Calculated properties

Experimentally, Mg0.5Zn0.5O (alloy, P63mc) has a band gap of 4.5 eV (film). DFT-HSE06 predicts that ordered Mg0.5Zn0.5O (space group No. 122) (+1.5% biaxial strain in (001), no Poisson relaxation) has a calculated min. direct gap of 3.587 eV and a direction-averaged hole mass m_h (harmonic mean) of 1.151 mₑ. DFT-HSE06 gives AlIn6As7 (space group No. 160) a calculated min. direct gap of 0.612 eV. In the lab, InBr (Cmcm) shows a smallest direct gap of 2.33 eV (2 K, polarised reflection). GW (G0W0@LDA) predicts that InBr (space group Cmcm) has a calculated min. direct gap of 1.667 eV. DFT-HSE06 gives MoV2O8 (space group No. 12) (8 GPa) a calculated min. direct gap of 1.990 eV. In the lab, unstrained TiS3 (P21/m) shows a band gap of 1.0 eV. r2SCAN+D3(BJ) predicts that TiS3 (space group P21/m) (+5.4% shear strain between [100] and [010]) has a calculated min. direct gap of 0.376 eV. rev-vdW-DF2 predicts that C6H12As2O8 (space group P-1) has a calculated min. direct gap of 2.124 eV. DFT-HSE06 gives LiGaMn2O6 (space group R3) (spins alternating (0001) planes) a calculated min. direct gap of 2.970 eV and a highest spin magnetic moment among all atomic sites of 2.908 μ_B. evGW0@PBEsol gives AuCu3S2 (space group No. 155) a calculated min. direct gap of 1.868 eV. HSE06@PBE gives HZn2PO5 (space group P-1) a calculated min. direct gap of 5.461 eV. r2SCAN0 gives silver pyrosilicate (space group No. 13) (uniaxial [010] strain of +3%, laterally clamped) a calculated min. direct gap of 2.719 eV and a median of the optical transition energies of 8.707 eV. In the lab, unstrained YNbO4 (monoclinic fergusonite, C2/c) shows a band gap of 4.56 eV (powder, 300 K, diffuse reflectance). TASK predicts that fergusonite yttrium niobate (-1.5% biaxial strain parallel to (010)) has a calculated min. direct gap of 4.901 eV. HSE06+D3 predicts that Ge2H4O2SSe (space group No. 7) (3 GPa) has a calculated min. direct gap of 3.854 eV and a direction-averaged hole mass m_h (harmonic mean) of 0.989 mₑ. TASK gives Sb2Se3S (space group Cm) a calculated min. direct gap of 1.689 eV. LDA+SOC predicts that Al2Ag2SeS3 (space group No. 5) has a calculated min. direct gap of 1.504 eV. MS1 gives InSc3Li4Te8 (space group No. 12) a calculated min. direct gap of 0.215 eV. BLYP gives HfSn3O8 (space group No. 21) a calculated min. direct gap of 2.704 eV. DFT-HSE06 gives Sc3ZnAsTe4 (space group No. 1) a calculated min. direct gap of 2.314 eV. HISS gives KPF6 (space group R-3) a calculated min. direct gap of 11.43 eV and a direction-averaged hole mass m_h (harmonic mean) of 6.179 mₑ. DFT-HSE06 predicts that Al4GaInSb4P2 (space group No. 8) has a calculated min. direct gap of 0.780 eV. DFT-HSE06 gives BaNa2SiSe4 (space group No. 121) a calculated min. direct gap of 3.224 eV. GW (G0W0@r2SCAN) predicts that Y2InGaAl3As7 (space group Cm) has a calculated min. direct gap of 1.874 eV. DFT-HSE06 gives ordered W0.5Mo0.5Te2 (space group No. 38) a calculated min. direct gap of 1.472 eV. In the lab, GaAlO3 (alloy, R-3c) shows a band gap of 6.45 eV (film, XPS energy-loss onset). DFT-PBEsol predicts that GaAlO3 (space group No. 15) has a calculated min. direct gap of 3.117 eV. r2SCAN+D3(BJ) predicts that C6H18BGaO (space group P21/c) (at 0.5 GPa) has a calculated min. direct gap of 6.096 eV.